First-principles data

Formula  Space group  System  Method  Remark  Result  experiment
GaAsSe  Pnma  interstitial H  r2SCAN+rVV10, against HSE06's band edges  -  min(E_T − E_V, E_C − E_T) for the deepest defect level 0.74 eV; donor ionization energy ΔE_D from the conduction band edge 0.74 eV; acceptor ionization energy ΔE_A from the valence band edge 1.19 eV; formation energy of interstitial H⁺ with the Fermi level at the valence band maximum 0.45 eV  -
cubic Al2 Co1 Ni1  Fm-3m  -  r2SCAN  -  density 6.09 g cm⁻³; ΔE vs. competing phases -5 meV per atom; crystal binding energy relative to isolated atoms 4.75 eV atom⁻¹; N(E_F) 0.21 per eV per atom  -
hexagonal C2 Li1  P6/mmm  -  r2SCAN  -  formation energy per atom 0.2 eV atom⁻¹  -
wurtzite MgTe  P63mc  -  HSE06+D3  -  formation energy per atom -1.0 eV atom⁻¹  formation enthalpy = -208 kJ/mol (powder, tabulated experimental enthalpy)
W2Re3O2N8H5  Cm  -  r2SCAN+rVV10  -  mean atomic volume 9 Å^3/atom  -
(210) cubic F4 Na2 Zn1 surface  Fd-3m  -  r2SCAN  -  surface energy γ 0.7 J m⁻²  -
(210) cubic ordered CoGa0.5Al0.5 surface  Fm-3m  -  r2SCAN  -  surface energy γ 2.3 J m⁻²  -
orthorhombic Al5 Co2 Li4  Cmcm  -  r2SCAN  -  formation energy per atom -0.3 eV atom⁻¹  -
orthorhombic Cu1 K1 Ni2 O6  Cmcm  -  r2SCAN  -  formation energy per atom -1.1 eV atom⁻¹  -
3C-aluminum nitride  -  -  r2SCAN  -  density 3.26 g cm⁻³; ΔE vs. competing phases 24 meV per atom; crystal binding energy relative to isolated atoms 5.80 eV atom⁻¹  AlN (P63mc): density = 3.3 g/cm³ (ceramic, AlN > 97%), cohesive energy = 5.85 eV per atom (with the zero-point energy taken out)
monoclinic Be1 Li1 Mg1 Sc1 Se5 Zn1  Pm  -  r2SCAN  -  formation energy per atom -1.3 eV atom⁻¹  -
tetragonal Al2 As4 Cd1 Ge1  I-4  -  r2SCAN with spin-orbit coupling  -  spin-orbit split-off energy Δ_SO (r2SCAN) 0.294 eV; r2SCAN spin splitting at the valence band maximum 0.000 meV; r2SCAN k-linear spin-splitting coefficient at the VBM 0.03 eV Å; r2SCAN Rashba fraction of the VBM spin texture 0.00 %; r2SCAN spin splitting at the conduction band minimum 0.000 meV  -
tetragonal Pd6 W1 Y1  P4/mmm  -  r2SCAN  -  net magnetization 0.2 μB/atom  -
Li3Ru2IrAl6  P-3m1  (0001) surface  r2SCAN  -  surface energy γ 1.4 J m⁻²  -
hexagonal silicon carbide (SiC)  P63/mmc  -  r2SCAN  -  formation energy per atom -0.2 eV atom⁻¹  SiC (phase not stated): formation enthalpy = -15 kcal/mol (298 K)
triclinic Mo1 Rb1 Se32 Sn30  P1  -  r2SCAN+rVV10  the magnetic order is undecided  largest local moment 1.95 Bohr magnetons; net magnetization 0.02 T; ferromagnetic stabilization energy relative to the lowest competing magnetic order 0.0 meV per magnetic atom  -
cubic Bi1 Co1 Zr1  F-43m  -  HSE06  -  computed E_gap 1.3 eV  -
rhombohedral As2 Ca3 Cd2 Se2  R-3m  -  r2SCAN  -  formation energy per atom -1.4 eV atom⁻¹  -
Sc2HfTiIr4  Pm  -  r2SCAN  -  density 13.73 g cm⁻³; ΔE vs. competing phases 45 meV per atom; crystal binding energy relative to isolated atoms 6.98 eV atom⁻¹; N(E_F) 0.35 per eV per atom  -
monoclinic F11 H8 N3 O2 Zn8  Pm  -  HSE06  -  formation energy per atom -1.6 eV atom⁻¹  -
Ca3(BO3)2  R-3c  -  r2SCAN0  -  mean atomic volume 11 Å^3/atom  volume = 11.60 Å³/atom (diffraction)
(112) tetragonal As4 In3 Te2 Zn3 surface  P-4m2  -  r2SCAN+rVV10  -  surface energy γ 0.6 J m⁻²  -
hexagonal As7 Ca2 Ir6 Li6  P-6  -  r2SCAN+rVV10  -  density 9.05 g cm⁻³; ΔE vs. competing phases 93 meV per atom; crystal binding energy relative to isolated atoms 4.48 eV atom⁻¹; N(E_F) 0.40 per eV per atom  -
hexagonal tungsten triboride (WB3)  P63/mmc  -  r2SCAN  -  B_0 299 GPa  -
tetragonal zinc orthotitanate (Zn2TiO4)  P4122  -  HSE06  -  mean atomic volume 11 Å^3/atom  volume = 10.81 Å³/atom (diffraction)
Sc2NiGe6  Cmmm  (041) surface, no spin  r2SCAN  -  surface energy γ 1.1 J m⁻²  -
tetragonal chromium tantalate (CrTaO4)  I41md  -  HSE06  the magnetic order is undecided  largest local moment 2.46 Bohr magnetons; net magnetization 0.00 T; ferromagnetic stabilization energy relative to the lowest competing magnetic order -1 meV per magnetic atom  -
rhombohedral Sb7 Te1  R3m  -  vdW-DF-cx  -  net magnetization 0.0 μB/atom  -
monoclinic arsenic selenide (As2Se3)  C2  -  HSE06+D3  -  net magnetization 0.0 μB/atom  -
2H-niobium disulphide  -  -  r2SCAN+rVV10  -  sliding barrier ΔE_slide 2.29 meV Å⁻²; interlayer slip barrier (harder-to-shear interface if there are two) 2.29 meV Å⁻²  -
(01-15) rhombohedral C3 Ta2 W1 surface  R-3m  -  r2SCAN  -  surface energy γ 2.6 J m⁻²  -
tetragonal B2 Co2 La1  I4/mmm  -  r2SCAN  -  B_0 144 GPa  -